Calculated properties

1. B2 ClCs: GGA-PBEsol lattice constant a 4.066 Å, density 4.160 g/cm³, mean distance to the nearest neighbour 3.521 Å; vs measured: a = 4.11 Å (ClCs type), density 3.988 g/cm³ (ClCs structure, 298 K, X-ray density, X-ray diffraction)
2. Mo4GaSe8 (F-43m), +0.8% biaxial strain in the (001) plane: GGA-PBEsol energy relative to the unstrained cell 0.984 meV/atom, mean in-plane stress, positive in tension 1.118 GPa
3. BrSSb (#62), +0.75% biaxial strain in the (001) plane: GLLB-SC calculated smallest direct gap 2.972 eV; vs measured: unstrained BrSSb (SbSI type, Pnma): band gap 2.22 eV
4. La2AuAgAl6 (P4mm): PET-OMAD-S (machine-learned potential) (remark: without LO-TO splitting) top optical phonon 336 cm-1
5. MoNTa (#129), -1.6% uniaxial strain along [100]: GGA-PBE calculated band gap 0.00 eV
6. AlCoSc (#38): GGA-PBE energy of formation -0.48 eV/atom
7. orthorhombic Ca2Ge, -0.5% biaxial strain in the (001) plane: PET-MAD-S 1.6+D3(BJ) (machine-learned potential) energy relative to the unstrained cell 0.295 meV/atom, mean in-plane stress, positive in tension -0.354 GPa
8. MoTe4W, 2D sheet, +0.8% biaxial strain in its plane: GGA-PBE energy relative to the unstrained cell 1.248 meV/atom, mean in-plane stress, positive in tension 0.795 N/m
9. orthorhombic GeNi (#62): GGA-PBEsol density 8.320 g/cm³, mean distance to the nearest neighbour 2.323 Å, lattice constant a 5.323 Å, lattice constant b 3.429 Å, lattice constant c 5.745 Å, mean distance from the Ge site to its 8 nearest neighbours 2.510 Å; vs measured: a = 5.381, b = 3.428, c = 5.811 Å (diffraction, on the paper's own axes)
10. Cd2STe (P3m1), +3% biaxial strain in the (0001) plane, other dimensions held: Stillinger-Weber (force field) (remark: without LO-TO splitting) top optical phonon 328 cm-1
11. PbAlGeH (P3m1), -1.5% uniaxial strain along [0001]: LDA (remark: doubtful) density of states within about 0.2 eV of the Fermi level 0.127 states/eV per atom
12. AsFe8GdP4 (#59): PBE+U energy of formation -0.55 eV/atom
13. CdHgSe2 (P-4m2): GGA-PBEsol lowest optical phonon at the zone centre (negative if imaginary) 26.14 cm⁻¹
14. CuO2Sc (#187): GGA-PBE volume 12.5 Å³/atom; vs measured: CuO2Sc (P63/mmc): volume 12.78 Å³/atom (11 K, diffraction)
15. In2Al3As5 (C2): GGA-PBEsol hole mass (harmonic mean over directions) 0.154 m_e
16. PdPtNi6 (Pmm2), spins ferromagnetic: GGA-PBEsol net moment 0.58 μB/atom